crystal  symmetry  functional  volume per atom [Å³/atom]  measured
elemental silver  -  EAM (force field)  17.1  volume 17.06 Å³/atom (diffraction)
rhombohedral cesium lead trifluoride  -  PET-MAD-S 1.6 (machine-learned potential)  22.1  volume 21.84 Å³/atom (diffraction)
zinc tin nitride  Pca21  LDA  13.2  -
NiNaKF4  Fmm2  PET-OMat-S (machine-learned potential)  14.5  -